How well do first-principles methods describe C5H4NO3PSn (P21/c)?

Volume: lab: 12.43 Å³/atom (110 K, diffraction) | calculated: r²SCAN+rVV10 12.31 Å³/atom